First-principles data

compound & symmetry & system & observed & theory & remark & result \\
\hline
HgZnSSe (11-20) & P3m1 & 6.0 Å thick & - & DFT-PBEsol & - & avg. NN distance rNN 2.377 Å; film thickness measured between the outermost atomic centers 4.679 Å; minimum interatomic distance 2.265 Å \\
Ga5P4Sb & Imm2 & - & - & MACE-MPA-0 (machine-learned potential) & without LO-TO splitting & top zone-centre optical mode 353 1/cm \\
TaVSe8 & P422 & - & - & DFT-PBE & - & net spin moment 0.05 μB/atom \\
AgInI4 & P2/m & - & - & PBE+D3(BJ) & - & mean interlayer distance 6.711 Å \\
TaNbP2 & Imm2 & (100) surface, 9.9 Å film & - & DFT-PBEsol & - & avg. NN distance rNN 2.466 Å; film thickness measured between the outermost atomic centers 8.401 Å; minimum interatomic distance 2.385 Å \\
GeCr2SiSe6 & - & sheet & - & DFT-PBE & - & max. atomic spin moment ms 2.863 μB \\
In2SeS & P3m1 & sheet, 2 layers & - & DFT (LDA) & doubtful & IP 5.90 eV \\
lithium arsenide (11-20) & P6/mmm & 4.5 Å thick & - & DFT-PBEsol & - & calculated minimum direct band gap 1.300 eV \\
CaMnCoP2 & I-4m2 & - & - & MS2 & - & D(E) averaged from about 0.4 eV below to about 0.4 eV above EF 0.469 states/eV per atom \\
MgCd2SeTe2 & P3m1 & V(Mg)^0, 24-atom supercell & - & PBE+D3 & doubtful & net μ_spin per cell 0.326 μB; max. atomic spin moment ms 0.050 μB \\
NiAgCu2 & I-4m2 & (100) surface, 3.7 Å film & - & DFT-r2SCAN & - & specific surface energy 1.48 J/m2 \\
thallium bismuth sulfide & R-3m & - & volume 26.59 Å³/atom (295 K, diffraction) & DFT-PBEsol & doubtful: it relaxed to a cell whose proportions differ from the given one's by over 8% & average volume per atom 26.1 Å^3/atom \\
GeIn2Te4 & - & sheet & - & DFT-r2SCAN & - & D(E) averaged from about 0.4 eV below to about 0.4 eV above EF 0.238 states/eV per atom \\
TiPtSi (001) & Pnma & 7.4 Å thick & - & DFT-PBE & - & avg. NN distance rNN 2.494 Å; film thickness measured between the outermost atomic centers 5.851 Å; minimum interatomic distance 2.386 Å \\
CuPt-ordered Ga2PAs (11-20) & - & 8.0 Å thick & - & DFT-PBEsol & - & IP 5.09 eV \\
AlBNSb & R3m & - & - & r2SCAN+rVV10 & - & D(E) averaged from about 0.4 eV below to about 0.4 eV above EF 0.127 states/eV per atom \\